DFT results

BaP2O4H4 [Ccce], +0.5% uniaxial strain along [001] by r2SCAN+D3(BJ) => a-axis length 6.251 angstrom, lattice parameter b 14.86 angstrom, length of lattice vector c 6.148 angstrom, ρ 3.109 g cm⁻³, average distance from each atom to its closest neighbor 1.567 angstrom, min. P–1NN distance 1.403 angstrom [measured: BaP2O4H4 (Ccce): a = 6.239, b = 15.584, c = 6.173 Å (296 K, diffraction, on the paper's own axes); unstrained BaP2O4H4 (phase not stated): density 2.9 g/cm³ (powder)]
Nb3VAs4Te4 [C2], at 6 GPa by r²SCAN => a-axis length 6.392 angstrom, lattice parameter b 12.66 angstrom, length of lattice vector c 6.395 angstrom, ρ 7.907 g cm⁻³, average distance from each atom to its closest neighbor 2.695 angstrom, min. V–1NN distance 2.711 angstrom
C16H4Cl4N4 [P-1], +0.5% biaxial strain in the (010) plane by r2SCAN+D3(BJ) => a-axis length 5.780 angstrom, lattice parameter b 6.090 angstrom, length of lattice vector c 10.45 angstrom, ρ 1.859 g cm⁻³, average distance from each atom to its closest neighbor 1.318 angstrom, min. H–1NN distance 1.081 angstrom
C12H11Cl3CoN6 [P-1] by r2SCAN+D3(BJ) (remark: doubtful: two programs disagree under rVV10) => a-axis length 6.673 angstrom [measured: a = 6.717, b = 9.674, c = 12.513 Å (single crystal, 100 K, single-crystal X-ray diffraction, on the paper's own axes)]